Computed values

Calculations on GaAlPSb in R3m (-1.5% biaxial strain in the (10-10) plane) with DFT (PBE) yield a volume per atom of 25 Å³ per atom.

Calculations on MgZn5O6 in P-4m2 with DFT (PBE) yield a volume per atom of 12 Å³ per atom.

With DFT (PBEsol), we obtain for the sodium lithium oxide NaLi7O4 in Cm a volume per atom of 9 Å³ per atom.

Calculations on Ta2VCN2 in P3m1 with SevenNet-l3i5 (machine-learned potential) yield a volume per atom of 10 Å³ per atom.

With DFT (PBEsol), we obtain for Ti4CrAlN2 in P-6m2 a volume per atom of 13 Å³ per atom.

Calculations on SnSiGe2 in P63mc (+1.6% biaxial strain in the (0001) plane) with DFT (PBEsol) yield a volume per atom of 26 Å³ per atom.

Calculations on the titanium tungsten silicide TiWSi4 in F222 (+0.8% biaxial strain in the (001) plane) with PET-OMAD-S (machine-learned potential) yield a volume per atom of 14 Å³ per atom.

With PET-OMat-S (machine-learned potential), we obtain for In2AlPAs2 in Cm a volume per atom of 26 Å³ per atom.

With DFT-LDA, we obtain for open-framework Si (Si24) a volume per atom of 21 Å³ per atom. Experiment gives Si (Fd-3m) a volume of 20.02 Å³/atom (diffraction).

With BKS (force field), we obtain for α-quartz SiO2 in P3221 (-2% biaxial strain in the (0001) plane) a volume per atom of 12 Å³ per atom. In experiments on unstrained SiO2 (P3221), the volume is 12.58 Å³/atom (298 K, diffraction).

With PBE+D3, we obtain for In4Te2SeS in P3m1 (+1% uniaxial strain along [11-20]) a volume per atom of 33 Å³ per atom.

Calculations on the sodium lanthanum titanium oxide NaLaTi2O6 in I-42m (-2.4% biaxial strain in the (100) plane) with DFT (PBEsol) yield a volume per atom of 11 Å³ per atom.

Calculations on the cesium lanthanum molybdenum oxide CsLaMoO5 in P4/nmm (at 3 GPa) with PET-OMat-S (machine-learned potential) yield a volume per atom of 18 Å³ per atom.

With MACE-MPA-0 (machine-learned potential), we obtain for KInClBr in P4mm (+1% biaxial strain in the (100) plane) a volume per atom of 32 Å³ per atom.

Calculations on WMoS3Se in P3m1 (+1% biaxial strain in the (0001) plane) with rev-vdW-DF2 yield a volume per atom of 19 Å³ per atom.

Calculations on intermetallic Mn2Co3Ni3 in P-4m2 with MACE-MPA-0 (machine-learned potential) yield a volume per atom of 11 Å³ per atom.

With DFT-LDA, we obtain for the scandium gallium nitride ScGaN2 in R-3m a volume per atom of 10 Å³ per atom.

With DFT (PBEsol), we obtain for Pb4MnS2Te3 in C2/m (+3% biaxial strain in the (001) plane) a volume per atom of 30 Å³ per atom.

With r2SCAN meta-GGA, we obtain for Cu2PdSn in P21/m (-1% biaxial strain in the (001) plane) a volume per atom of 15 Å³ per atom.

With DFT (PBEsol), we obtain for Nb in Im-3m a volume per atom of 17 Å³ per atom. Measurements on Nb (Im-3m) find a volume of 18.56 Å³/atom (diffraction).

With DFT (PBEsol), we obtain for Fe2PBr in R-3m (at 9 GPa) a volume per atom of 14 Å³ per atom.

Calculations on tausonite (SrTiO3) with r2SCAN meta-GGA yield a volume per atom of 12 Å³ per atom. Experiment gives it a volume of 11.91 Å³/atom (diffraction).

Calculations on VNbO4 in Cmmm (+1% biaxial strain in the (001) plane) with PET-OMat-S (machine-learned potential) yield a volume per atom of 12 Å³ per atom.

Calculations on beta-MoGe2 in I4/mmm (-0.5% biaxial strain in the (001) plane) with r2SCAN meta-GGA yield a volume per atom of 15 Å³ per atom. As measured, unstrained MoGe2 (Pnma) has a volume of 15.65 Å³/atom (diffraction).